Computed values

r²SCAN run on rutile FeF2 [P42/mnm] finished: ΔHf = -2.37 eV atom⁻¹ [expt.: formation enthalpy -711.3 kJ/mol (298 K)]
r²SCAN run on Mo4ReP5 [Amm2] finished: ΔHf = -0.61 eV atom⁻¹
r2SCAN+rVV10 run on CsCl-type TlBr [Pm-3m], (100) surface finished: E_surf = 0.32 J/m^2
r2SCAN+rVV10 run on ullmannite-type NiSbSe finished: ΔHf = -0.33 eV atom⁻¹
r²SCAN run on HfO2: polar orthorhombic HfO2 with 4 C and 1 N added, and 3 O removed, in charge state +1, structure 6e3ebc finished: energy relative to the initial configuration = -7.03 eV
HSE06+D3 run on orthorhombic Pb3LaO4I [Cmcm] finished: net spin moment = 0.00 μB/atom
r²SCAN run on Na2Pd2Ag [Immm], (101) surface finished: E_surf = 0.62 J/m^2
Our DFT code (PBEsol) run on GaN: GaN with 1 Mg and 1 Zn added, and 2 Ga and 1 N removed, structure d879f7 finished: energy relative to the initial configuration = -1.06 eV
r2SCAN-D4 run on +2% strained MOF Zn(pyz)2TiF6 finished: BE of CO2 = 52.7 kJ mol⁻¹, BE of C2H2 = 54.0 kJ mol⁻¹, binding energy of xenon = 31.8 kJ mol⁻¹
DD-r2SCANH with spin-orbit coupling run on trigonal CaCu2S2 [P-3m1] finished: excess of the smallest direct bandgap over the fundamental bandgap at the DD-r2SCANH level = 0.00 eV
VASP (PBE+U) run on Ag(100)|NiO|NiO|MgO at −2% strain finished: work function Φ = 2.99 eV, ordering energy = 54.4 meV, interface separation work (W_sep) = 0.410 J/m^2
r²SCAN run on tetragonal ThCoSi3 [I4mm] finished: net spin moment = 0.00 μB/atom
r²SCAN run on trigonal Cs3YAs2O6 [P-3m1] finished: ΔHf = -2.16 eV atom⁻¹
G0W0 from r2SCAN run on monoclinic Na2HfO3 [C2/m] finished: smallest direct energy gap from single-shot GW with r²SCAN orbitals and eigenvalues = 7.36 eV, smallest vertical gap minus band gap by single-shot GW on r2SCAN orbitals = 0.03 eV
r2SCAN+rVV10 run on CsCl-type SrTe finished: net spin moment = 0.00 μB/atom
r²SCAN run on Na2MgAlF7 [Imma] finished: V/N = 11.6 Å³/atom [expt.: volume 11.64 Å³/atom (diffraction)]
GGA-PBE run on layer of TiN (thickness 2 nm) with Al and C atoms along the Σ = 5 (210) CSL boundaries finished: E_sol(Cu) = 0.768 eV, energy barrier for Cu migration = 0.809 eV, γGB = 1.64 J/m^2
r²SCAN run on orthorhombic RbPb2F5 [Cccm] finished: V/N = 20.6 Å³/atom
GGA-PBEsol run on rhombohedral CdZn25OS25 [R3] finished: volumetric mass density = 4.30 g/cc
HSE run on K2Mg2Te3 [I-4m2] finished: theoretical band gap = 2.56 eV
Our DFT code (r2SCAN) run on GaSb:Zn ([Zn] = 10^19 cm⁻³, growth temperature 700 °C, anion share 1) (remark: in holes, at the solubility limit) finished: doping limit in cm⁻³ (log10) = 20.80
r2SCAN with spin-orbit coupling run on tetragonal ZnAu2I4 [I4_1/a] finished: VBM spin splitting (r2SCAN) = 0.000 meV, Rashba parameter at the VBM (r2SCAN) = 0.00 eV Å, CBM spin splitting (r2SCAN) = 0.000 meV, Rashba parameter at the conduction band minimum (r2SCAN) = 0.00 eV Å, valley splitting Δv of the valence band edge at the r²SCAN level = 0.000 meV
r²SCAN run on cubic Ac2ZnTiO6 [Fm-3m] finished: net spin moment = 0.00 μB/atom
r2SCAN+rVV10 run on cubic AcP(100) surface [Fm-3m] finished: E_surf = 0.76 J/m^2